DFT results

According to GGA-PBEsol, ScTaO<sub>4</sub> (P2<sub>1</sub>) (on the lattice of YTaO4) has a shear modulus (Hill average) of 71.89 GPa, a Young's modulus (Hill average) of 180.7 GPa, a Poisson's ratio (Hill average) of 0.257, a longitudinal speed of sound in a polycrystal of 5.665 km/s and a transverse speed of sound in a polycrystal of 3.239 km/s.
At the GGA-PBEsol level, an ultrathin sheet of GeSe (remark: without LO-TO splitting) shows a top optical phonon of 237 cm-1.
According to LDA, ReNb<sub>3</sub>S<sub>4</sub>Se<sub>4</sub> (P3m1) has a density of states within about 0.4 eV of the Fermi level of 0.685 states/eV per atom.
According to GGA-PBEsol, Ir<sub>2</sub>TlPb<sub>2</sub> (P-3m1) has a volume of 21.4 Å³/atom.
According to GGA-PBEsol, YZnPb (Imma) has a density of states within about 0.2 eV of the Fermi level of 0.682 states/eV per atom.
According to WC, spinel ZnCr2S4 (Fd-3m) has a largest spin moment on one atom of 3.049 μB.
At the PET-OMat-S (machine-learned potential) level, RhAgCu (P3m1) shows a bulk modulus of 147 GPa.
At the GGA-PBE level, TiPtTe<sub>4</sub> (P2/m) (at 4 GPa) shows a net moment of 0.00 μB/atom.
According to GGA-PBEsol, GeSiO4 (P321) has a theoretical band gap of 3.82 eV.
According to WC, ordered In<sub>0.5</sub>Al<sub>0.5</sub>N (P3m1) has a volume of 13.1 Å³/atom.
According to GFN1-xTB (tight binding), B<sub>4</sub>PN<sub>3</sub> (P-43m) (remark: without LO-TO splitting) has a top optical phonon of 1081 cm-1.
According to GGA-PBE, GaIn<sub>2</sub>N<sub>3</sub> (P3m1) (remark: doubtful: it includes the strain energy of another functional's geometry) has an energy of formation of 0.00 eV/atom.
At the GGA-PBE level, W4Mo (Fmmm) (-0.5% biaxial strain in the (100) plane) shows a longest distance from W to its first shell of neighbours of 2.757 Å and a strain normal to the (100) plane of 0.425 %.
At the GGA-PBEsol level, KTiS<sub>2</sub> (R-3m) (+3% biaxial strain in the (11-20) plane) shows a theoretical band gap of 0.00 eV.
At the GGA-PBEsol level, AgIn (P4/mmm) (-0.5% biaxial strain in the (100) plane) shows a lowest optical phonon at the zone centre (negative if imaginary) of 77.88 cm⁻¹.
According to r²SCAN, TaMoPt<sub>2</sub> (Pmm2) has a density of 17.72 g/cm³, a mean distance to the nearest neighbour of 2.764 Å, a lattice constant a of 2.767 Å, a lattice constant b of 4.535 Å, a lattice constant c of 4.983 Å and a mean distance from the Ta site to its 12 nearest neighbours of 2.812 Å.
At the PET-OMat-S+D3(BJ) (machine-learned potential) level, Cd4Mn2Se3Te3 (Pm) shows a shear modulus (Hill average) of 11.88 GPa and a Young's modulus (Hill average) of 32.72 GPa.
According to MACE-MPA-0 (machine-learned potential), WCu (R-3m) has an energy of formation of 0.41 eV/atom.
At the LDA+U level, bütschliite K<sub>2</sub>CaC<sub>2</sub>O<sub>6</sub> shows a hole mass (harmonic mean over directions) of 2.034 m_e.
According to GGA-PBE, a sheet of BiTaS2Se2 has a lattice constant a of 3.527 Å, a lattice constant b of 6.780 Å, a mean distance to the nearest neighbour of 2.587 Å and a height between the outermost atoms of 3.496 Å.
At the GW (G0W0@PBE) level, monoclinic AlNbO<sub>4</sub> (C2/m) (+5.4% shear strain between [001] and [010]) shows a theoretical smallest direct gap of 5.990 eV.
At the GGA-PBEsol level, ZrTiSi2 (Pmc21) shows a lattice constant a of 3.700 Å, a lattice constant b of 5.139 Å, a lattice constant c of 6.740 Å, a density of 5.060 g/cm³, a mean distance to the nearest neighbour of 2.529 Å and a shortest distance from Si to its first shell of neighbours of 2.420 Å.
At the optB88-vdW level, YScIn<sub>2</sub>N<sub>4</sub> (Cm) shows a mean electron mass of 0.13 m_e.
At the LDA level, Ta<sub>2</sub>Hf<sub>3</sub>Si (P6<sub>3</sub>/mmc) (remark: doubtful: it includes the strain energy of another functional's geometry) shows an energy of formation of 0.06 eV/atom.
At the LDA level, WMnB<sub>8</sub> (P2/m) (remark: doubtful: it includes the strain energy of another functional's geometry) shows an energy of formation of -0.21 eV/atom.
At the GGA-PBE level, wurtzite AlSb (P6<sub>3</sub>mc) shows a volume of 30.4 Å³/atom. Measurements on AlSb (F-43m) find a volume of 28.86 Å³/atom (diffraction).
At the r²SCAN level, ZrNbTi<sub>2</sub>O<sub>8</sub> (C222) (remark: doubtful) shows a spin polarisation near the Fermi level of 73.22 %.
According to LDA, Hg2STe (R3m) has a density of states within about 0.2 eV of the Fermi level of 0.074 states/eV per atom.
According to GGA-PBE, Mo<sub>3</sub>Ir (Pmm2) (on the lattice of Ru3Ir) has a density of states within about 0.2 eV of the Fermi level of 1.016 states/eV per atom.
At the GGA-PBEsol level, wurtzite GaSb (P6<sub>3</sub>mc) (+2% biaxial strain in the (10-10) plane) shows a lattice constant c of 7.241 Å, a density of 5.418 g/cm³, a mean distance to the nearest neighbour of 2.652 Å, a shortest distance from Sb to its first shell of neighbours of 2.652 Å, a longest distance from Sb to its first shell of neighbours of 2.694 Å and a strain normal to the (10-10) plane of -1.080 %. Measurements on unstrained GaSb (F-43m) find a density of 5.619 g/cm³ (single crystal, 293 K).
At the rev-vdW-DF2 level, an ultrathin sheet of ordered W<sub>0.5</sub>Mo<sub>0.5</sub>S<sub>2</sub> (remark: without LO-TO splitting) shows a top optical phonon of 450 cm-1.
At the HSE06@PBE level, TeSO<sub>6</sub> (R-3) shows a theoretical band gap of 2.80 eV.